Computed values

compound & space group & system & functional & remark & result & experiment \\
\hline
ordered In2.5Ga0.5S4 & #82 & +1% axial strain in the [110] direction & PBEsol & - & DOS within ~0.4 eV of E_F 0.248 states/eV per atom; E_strain 0.472 meV per atom; stress along the uniaxial loading direction (positive for tension) 0.643 GPa & - \\
LaRhAsO & P4/nmm & - & r²SCAN & - & average volume per atom 18 A^3/atom & - \\
CsNa2SbSe4 & #121 & - & HSE06 & - & calculated electronic band gap 2.6 eV & - \\
ordered Zr0.5Ti0.5Si & #11 & - & LDA & - & average volume per atom 16 A^3/atom & - \\
Ir4Mg4AlB & #12 & - & PBEsol & without LO-TO splitting & top zone-centre optical mode 712 cm^-1 & - \\
W2SiP & P4mm & - & r²SCAN & - & E_form -0.2 eV/atom & - \\
TaAu & #129 & -2.4% axial strain in the [100] direction & SCAN & - & DOS within ~0.2 eV of E_F 0.756 states/eV per atom; Fermi-surface average of v_F 5.136 10⁵ m/s & - \\
Hf2CuGa & #225 & - & LDA & - & DOS within ~0.2 eV of E_F 0.295 states/eV per atom & - \\
Li3Co4Ni2Ge3 & #44 & - & HISS & - & average volume per atom 10 A^3/atom & - \\
Pb2SiS4 & #11 & - & MVS & - & conduction-band effective mass 0.41 m0 & - \\
MnNi4Ga3 & R-3m & - & r²SCAN+rVV10 & - & E_form -0.4 eV/atom & - \\
In3Al3P5N & #156 & - & r²SCAN & doubtful: the gap is so narrow that the bands may be crossed or inverted & calculated electronic band gap 0.1 eV & - \\
GaAl4P3As2 & R3m & - & evGW0@r²SCAN & - & calculated electronic band gap 1.7 eV & - \\
ZrTi2VN4 & #160 & - & PET-OMAD-S (machine-learned potential) & - & arithmetic mean of the Voigt and Reuss shear moduli 144.2 GPa; Hill Young's modulus E_H 366.9 GPa; stiffness matrix element C11 446.7 GPa; stiffness matrix element C12 154.0 GPa; stiffness matrix element C13 203.1 GPa; stiffness matrix element C33 406.2 GPa & - \\
ZrSi2C3 & #44 & (100) in-plane biaxial strain of -3.6%, no out-of-plane cell relaxation & HSE06 & - & calculated smallest direct gap 0.880 eV; E_strain 54.29 meV per atom; avg. in-plane stress (+ = tension) -21.38 GPa & - \\
Mg4LaY & F-43m & - & vdW-DF-C09 & - & DOS within ~0.2 eV of E_F 1.046 states/eV per atom & - \\
Ga7P4Sb3 & #160 & - & r²SCANh & - & calculated smallest direct gap 0.215 eV & - \\
hcp Al & P63/mmc & - & vdW-DF3-opt1 & - & average volume per atom 17 A^3/atom & Al (Fm-3m): volume = 16.41 Å³/atom (diffraction) \\
ordered Ba2Mg0.5Zn1.5Al & #8 & - & r²SCAN+SOC & - & DOS within ~0.4 eV of E_F 0.633 states/eV per atom; enthalpy of mixing ΔH_mix from the Immm end members Ba2Zn2Al and Ba2Mg2Al 5.795 meV per atom & - \\
GeS2O8 & #12 & - & r²SCAN+rVV10 & - & average volume per atom 12 A^3/atom & - \\
Cu2HgSiSeTe3 & #8 & - & LDA & - & DOS within ~0.2 eV of E_F 0.041 states/eV per atom & - \\
w-BN & P63mc & +2.25% shear strain between [11-20] and [1-100] & HSE06+BSE & - & E_b (lowest direct exciton) 0.454 eV; n at 589 nm including e–h interaction 2.199 & unstrained BN (hexagonal, P63/mmc): exciton binding energy = 150 meV (approximate); unstrained BN (zincblende, F-43m): refractive index = 2.117 (nominally at 540-590 nm) \\
WC-type RuB & - & - & LDA & - & DOS within ~0.2 eV of E_F 0.270 states/eV per atom; Fermi-surface average of v_F 6.776 10⁵ m/s & - \\
Ta5Pd2 & #139 & under biaxial strain of +0.8% in the (001) plane & r²SCAN & without LO-TO splitting & top zone-centre optical mode 186 cm^-1 & - \\